{"compound": "In3AlO6", "space_group": "R-3", "method": "r2SCAN meta-GGA", "computed widest gap near the Fermi level [eV]": 2.338, "computed gap between filled and empty levels [eV]": 2.338}
{"compound": "Ag8In4B4PSe15", "space_group": "P1", "method": "PBEsol+D3(BJ)", "computed widest gap near the Fermi level [eV]": 0.577, "computed gap between filled and empty levels [eV]": 0.000}
{"compound": "Cs2Cu2ZrTe4", "space_group": "C222", "system": "Lu substituting for Zr, 1 in 4", "method": "GGA-PBEsol", "computed widest gap near the Fermi level [eV]": 1.205, "computed gap between filled and empty levels [eV]": 0.000}
{"compound": "SnGeO3", "space_group": "P2_1/c", "system": "Sb_Ge center, 1 in 8", "method": "HSE06 hybrid DFT", "remark": "doubtful: the run may have ended in a false, metastable or unconverged electronic or spin state", "computed widest gap near the Fermi level [eV]": 1.601, "computed gap between filled and empty levels [eV]": 0.000, "net spin moment of the cell [μB]": 0.000, "largest spin moment on one atom [μB]": 0.000}
{"compound": "CuMnGaS3", "space_group": "P1", "method": "DD-RSH-CAM", "computed widest gap near the Fermi level [eV]": 2.398, "computed gap between filled and empty levels [eV]": 2.398, "largest spin moment on one atom [μB]": 4.441}
{"compound": "Li2O (lithium oxide)", "space_group": "Pnma", "system": "As_O center, 1 in 16", "method": "SCAN0", "computed widest gap near the Fermi level [eV]": 3.893, "computed gap between filled and empty levels [eV]": 2.653, "net spin moment of the cell [μB]": 1, "largest spin moment on one atom [μB]": 0.370, "experimental value": "undoped Li2O (Fm-3m): optical gap = 6.6 eV (optical absorption)"}
{"compound": "fergusonite lutetium niobate", "system": "niobium-site vanadium, 1 in 4", "method": "revPBE0", "computed widest gap near the Fermi level [eV]": 5.163, "computed gap between filled and empty levels [eV]": 5.163}
{"compound": "CsRbAuP", "space_group": "P21/m", "method": "DFT-LDA", "computed widest gap near the Fermi level [eV]": 0.657, "computed gap between filled and empty levels [eV]": 0.657}
{"compound": "Al2Ge2O7", "space_group": "P2_1/m", "system": "V_O^0 center (site 5 of 5), 44-atom cell", "method": "DD-r2SCANH", "computed widest gap near the Fermi level [eV]": 4.915, "computed gap between filled and empty levels [eV]": 4.915}
{"compound": "MgCdZn2O4", "space_group": "I-4m2", "method": "TPSSh", "computed widest gap near the Fermi level [eV]": 1.169, "computed gap between filled and empty levels [eV]": 1.169}
{"compound": "In2Ga4Te5Se", "system": "As_Te center (site 3 of 5) in a sheet, 1 in 15", "method": "HSE06 hybrid DFT", "computed widest gap near the Fermi level [eV]": 1.576, "largest spin moment on one atom [μB]": 0.171}
{"compound": "Li2CrO4 (lithium chromate)", "space_group": "R-3", "system": "F_O center (site 3 of 4), 1 in 24", "method": "HSE06 hybrid DFT", "computed widest gap near the Fermi level [eV]": 2.760, "computed gap between filled and empty levels [eV]": 2.760, "net spin moment of the cell [μB]": 1, "largest spin moment on one atom [μB]": 0.809}
{"compound": "Cd2Zn4S3Se3", "space_group": "P3m1", "system": "P substituting for S (site 1 of 3), 1 in 12", "method": "HSE06 hybrid DFT", "remark": "doubtful: the run may have ended in a false, metastable or unconverged electronic or spin state", "computed widest gap near the Fermi level [eV]": 1.651, "net spin moment of the cell [μB]": 0.000, "largest spin moment on one atom [μB]": 0.057}
{"compound": "NiRhF6", "space_group": "P312", "system": "V_F^0 center, 24-atom cell", "method": "HSE06 hybrid DFT", "computed widest gap near the Fermi level [eV]": 1.725, "computed gap between filled and empty levels [eV]": 0.747, "net spin moment of the cell [μB]": 8, "largest spin moment on one atom [μB]": 1.796}
{"compound": "Fe2Te3Se", "space_group": "Pm", "system": "neutral Se vacancy, 24-atom cell", "method": "MS1", "computed widest gap near the Fermi level [eV]": 0.458, "computed gap between filled and empty levels [eV]": 0.458}
{"compound": "Cu2GeO3", "space_group": "Cc", "system": "Si substituting for Ge, 25% Si", "method": "HISS", "computed widest gap near the Fermi level [eV]": 2.842, "computed gap between filled and empty levels [eV]": 2.842}
{"compound": "BaSrTl2I6", "space_group": "R3", "method": "r2SCAN+rVV10", "computed widest gap near the Fermi level [eV]": 3.886, "computed gap between filled and empty levels [eV]": 3.886}
{"compound": "KGa3", "space_group": "F222", "system": "Pb_Ga center (4-fold site), 1 in 18", "method": "r2SCAN meta-GGA", "computed widest gap near the Fermi level [eV]": 0.277, "computed gap between filled and empty levels [eV]": 0.000}
{"compound": "HfPtS2Se2", "space_group": "P-3m1", "system": "neutral Pt-on-Se antisite, 24-atom cell", "method": "HSE06 hybrid DFT", "computed widest gap near the Fermi level [eV]": 0.831, "computed gap between filled and empty levels [eV]": 0.831}
{"compound": "AgHg2TlS4", "space_group": "I-42m", "method": "HSE06 hybrid DFT", "computed widest gap near the Fermi level [eV]": 0.440, "computed gap between filled and empty levels [eV]": 0.440}
{"compound": "TeO3 (tellurium trioxide)", "space_group": "R-3c", "system": "Ge_O center, 1 in 24", "method": "r2SCAN meta-GGA", "computed widest gap near the Fermi level [eV]": 0.949, "computed gap between filled and empty levels [eV]": 0.949, "experimental value": "undoped TeO3 (VF3-type rhombohedral (phase I, beta-TeO3), R-3c): band gap = 3.25 eV (powder)"}
{"compound": "Sn3O4 (tritin tetroxide)", "space_group": "P2_1/c", "method": "HISS", "computed widest gap near the Fermi level [eV]": 2.743, "computed gap between filled and empty levels [eV]": 2.743, "experimental value": "Sn3O4 (P21/c): band gap = 2.61 eV (nanostructure, diffuse reflectance)"}
{"compound": "4H-ZnS", "space_group": "P63mc", "system": "Ge substituting for S (site 1 of 2), 1 in 16", "method": "r2SCAN+D3(BJ)-ATM", "remark": "doubtful: the moment doesn't fit the electron count, so bands are partly filled on this k-mesh", "computed widest gap near the Fermi level [eV]": 0.969, "computed gap between filled and empty levels [eV]": 0.000, "experimental value": "undoped ZnS (4H, P63mc): band gap = 3.85 eV"}
{"compound": "skippenite (Bi2Se2Te)", "space_group": "R-3m", "method": "r2SCAN+D3(BJ)", "computed widest gap near the Fermi level [eV]": 1.040, "computed gap between filled and empty levels [eV]": 1.040, "experimental value": "Bi2Se2Te (alloy, R-3m): band gap = 0.25 eV (ARPES at 10-80 K)"}
{"compound": "Zr3GeO8", "space_group": "I-42m", "system": "Rh_Zr center (8-fold site), 1 in 6", "method": "sX-LDA", "remark": "doubtful", "computed widest gap near the Fermi level [eV]": 1.690}
{"compound": "double perovskite strontium aluminum tantalate", "space_group": "Fm-3m", "method": "HSE06 hybrid DFT", "computed widest gap near the Fermi level [eV]": 5.245, "computed gap between filled and empty levels [eV]": 5.245}
{"compound": "AgAlSnSe4", "space_group": "Imma", "method": "HSE06 hybrid DFT", "computed widest gap near the Fermi level [eV]": 0.684, "computed gap between filled and empty levels [eV]": 0.684, "experimental value": "AgAlSnSe4 (tetragonal): band gap = 1.85 eV"}
{"compound": "wurtzite ZnO", "space_group": "P63mc", "system": "Zr substituting for Zn, 1 in 18", "method": "HSE06 hybrid DFT", "computed widest gap near the Fermi level [eV]": 2.168, "computed gap between filled and empty levels [eV]": 0.000, "experimental value": "undoped ZnO (P63mc): band gap = 3.37 eV (powder, 10 K, photoluminescence)"}
{"compound": "post-perovskite MgGeO3", "space_group": "Cmcm", "system": "As substituting for Ge, 1 in 6", "method": "HSE06 hybrid DFT", "computed widest gap near the Fermi level [eV]": 2.892, "computed gap between filled and empty levels [eV]": 0.000, "experimental value": "undoped MgGeO3 (Pbca): optical gap = 5.68 eV (polycrystal, 295 K, diffuse reflectance)"}
{"compound": "Sc2Ga3Al3N8", "space_group": "Pm", "method": "mBJ", "computed widest gap near the Fermi level [eV]": 3.979, "computed gap between filled and empty levels [eV]": 3.979}
{"compound": "Rb2SiH5F", "space_group": "I4mm", "system": "V_H^0 center (site 1 of 2), 36-atom cell", "method": "DD-PBE0", "remark": "doubtful", "computed widest gap near the Fermi level [eV]": 3.203}
{"compound": "InGa3P2As2", "space_group": "Pmm2", "system": "neutral H interstitial, 32-atom cell", "method": "HSE06 hybrid DFT", "computed widest gap near the Fermi level [eV]": 1.188, "computed gap between filled and empty levels [eV]": 0.000}